Formula & Symmetry & System & observed & Functional & Remark & Formation enthalpy [eV atom⁻¹] \\
\hline
Pb2SnGeS4 & Pm & sheet, 1 layer & - & SevenNet-0 (machine-learned potential) & doubtful: it includes the strain energy of another functional's geometry & -0.40 \\
K$_2$BiSbTe$_4$ & No. 12 & - & - & DFT-PBEsol & - & -0.55 \\
TiMo$_3$C$_2$N$_2$ & No. 156 & - & - & MACE-MPA-0 (machine-learned potential) & - & -0.39 \\
ordered InP$_{0.4}$As$_{0.6}$ & No. 44 & - & - & PBE+D3(BJ) & - & -0.19 \\
MgZnO2 & Cmmm & - & - & PBE+D3(BJ) & - & -2.03 \\
SbAs4P3 & R3m & - & - & DFT-PBE & doubtful: it includes the strain energy of another functional's geometry & 0.12 \\
palladium platinum telluride PdPtTe$_2$ & No. 164 & - & - & DFT-PBE & doubtful: it includes the strain energy of another functional's geometry & -0.16 \\
chalcopyrite CdGeAs2 & I-42d & - & formation enthalpy -64.8 kJ/mol & DFT-PBE & doubtful: it includes the strain energy of another functional's geometry & -0.08 \\
B20 MnSi & P213 & - & formation enthalpy -58.62 kJ/mol, or -0.30375 eV/atom & r²SCAN+rVV10 & doubtful: it includes the strain energy of another functional's geometry & -0.34 \\
InGaSb2 & C222 & - & - & DFT (LDA) & doubtful: it includes the strain energy of another functional's geometry & 0.01 \\
Y-Pt-Zn compound Y$_2$PtZn & No. 123 & - & - & DFT (LDA) & doubtful: it includes the strain energy of another functional's geometry & -0.76 \\
hafnium platinum silicide HfPtSi & No. 216 & - & - & DFT-PBE & - & -1.02 \\
gamma-Si$_3$N$_4$ & - & - & formation enthalpy -1.149 eV/atom (powder, oxide melt drop solution calorimetry) & TPSS & doubtful: it includes the strain energy of another functional's geometry & -1.07 \\
ZrSnS4 & P2/m & sheet, 1 layer & - & PBE+D2 & doubtful: it includes the strain energy of another functional's geometry & -0.90 \\
silver copper chloride AgCuCl$_2$ & No. 156 & - & - & SevenNet-0 (machine-learned potential) & - & -0.48 \\
Au2AgPd5In2 & Pm & - & - & DFT-PBE & doubtful: it includes the strain energy of another functional's geometry & -0.13 \\